First-principles data

Q: What does RPBE give for PbCd4S4Se (space group No. 119)?
A: The computed minimum vertical band gap is 1.335 eV.

Task: estimate the DFT (PBEsol) result for SnPbSeTe (space group No. 11) (biaxially strained by -1.2% in the (100) plane).
Answer: computed VBM–CBM gap 0.0 eV

Task: estimate the PBE+D3 result for AgInNF (space group R3m).
Answer: computed VBM–CBM gap 0.0 eV

Q: What does HSE06@PBE give for antimony telluride (Sb2Te3) (space group No. 62) (uniaxial strain ε = -1.2% along [001])?
A: The computed VBM–CBM gap is 0.6 eV.
In the lab, Sb2Te3 (phase not stated) shows a band gap of 0.3 eV (approximate value, p-type).

Task: estimate the MACE-MPA-0 (machine-learned potential) result for FePt3 (space group No. 123).
Answer: mean atomic volume 15 A^3/atom
In experiments on FePt3 (Pm-3m), the volume is 14.42 Å³/atom (diffraction).

Task: estimate the PBE+D3(BJ) result for LiBiI4 (space group No. 12).
Answer: Hill-averaged shear modulus G_H 8.48 GPa, Hill Young's modulus E_H 21.38 GPa and VRH Poisson's ratio 0.260

Q: What does DFT (PBE) give for FeIr2NiC2 (space group No. 189)?
A: The formation energy per atom is 0.6 eV atom⁻¹.

Task: estimate the PET-MAD-S 1.6+D3(BJ) (machine-learned potential) result for rhombohedral antimony triiodide (space group No. 148).
Answer: mean atomic volume 41 A^3/atom
In experiments on it, the volume is 42.20 Å³/atom (diffraction).

Q: What does DFT (PBEsol) give for a 2D slab of WMoS2Se2 (remark: doubtful: it includes the strain energy of another functional's geometry)?
A: The formation energy per atom is -0.8 eV atom⁻¹.

Task: estimate the r2SCAN meta-GGA result for a 2D slab of ordered W0.5Mo0.5Se2.
Answer: E_vac − E_CBM 5.2 eV

Task: estimate the MACE-MPA-0 (machine-learned potential) result for HfSi5N8 (space group R-3m).
Answer: mean atomic volume 9 A^3/atom

Task: estimate the DFT (PBE) result for ZrNbTi2O8 (space group No. 21) (biaxially strained by +0.8% in the (010) plane).
Answer: distance from Zr to its farthest first-shell neighbor 2.125 angstrom and perpendicular strain ε_⊥ along the (010) normal -1.136 %

Task: estimate the SCAN result for MoFeSn (space group No. 194) (biaxially strained by -3% in the (0001) plane).
Answer: net magnetic moment μ 0.0 μ_B/atom

Task: estimate the DFT (PBEsol) result for gallium oxide (Ga2O3) (space group No. 160) (lattice fixed to that of Al2O3).
Answer: lowest optical-branch frequency at the BZ center (negative for an imaginary mode) 136.4 cm-1, average high-frequency dielectric constant 3.962, isotropically averaged refractive index n(λ → ∞) 1.991 and n_e − n_o -0.056
Measurements on unstrained Ga2O3 (C2/m) find an electronic permittivity of 3.61 and a refractive index of 1.93.

Q: What does LAK give for bismuth scandate (BiScO3) (space group No. 156)?
A: The formation energy per atom is -2.4 eV atom⁻¹.

Task: estimate the DFT (PBEsol) result for ilmenite-type zinc metasilicate.
Answer: density 5.222 g/cm³, average nearest-neighbor distance 1.817 angstrom, length of lattice vector a 4.759 angstrom, c-axis length 13.76 angstrom and average Si-site bond length (6 nearest neighbors) 1.796 angstrom
In the lab, it shows a density of 5.253 g/cm³ (ilmenite, X-ray density, powder X-ray diffraction) and a = 4.746, c = 13.757 Å (ilmenite).

Task: estimate the SevenNet-0 (machine-learned potential) result for CuAlW2O8 (space group No. 3).
Answer: B_0 159 GPa

Task: estimate the DFT (PBE) result for Cd3Se2Te (space group No. 36) (uniaxial strain ε = -2.4% along [100]).
Answer: computed VBM–CBM gap 0.6 eV

Task: estimate the HSE06@PBE result for lithium iodide (LiI) (space group No. 194).
Answer: computed VBM–CBM gap 5.2 eV
As measured, LiI (Fm-3m) has a band gap of 5.9 eV.

Task: estimate the PET-OMat-S (machine-learned potential) result for a 2D slab of ordered InSe0.5S0.5 (remark: without LO-TO splitting).
Answer: highest phonon wavenumber at q = 0 (without LO–TO splitting) 258 cm-1

Task: estimate the rigid-ion Morse (force field) result for cubic barium zirconate (uniaxial strain ε = -2.4% along [111]).
Answer: total energy per atom referenced to zero strain 5.825 meV/atom and longitudinal stress in uniaxial tension (+) or compression (−) -5.232 GPa

Task: estimate the LDA (VWN) result for Ga2AlAs3 (space group No. 44).
Answer: computed VBM–CBM gap 0.5 eV

Task: estimate the SevenNet-0+D3(BJ) (machine-learned potential) result for LiInO2 (space group P4/nmm).
Answer: elastic stiffness coefficient c44 23.90 GPa

Task: estimate the rev-vdW-DF2 result for PbZnS2 (space group No. 166).
Answer: mean atomic volume 25 A^3/atom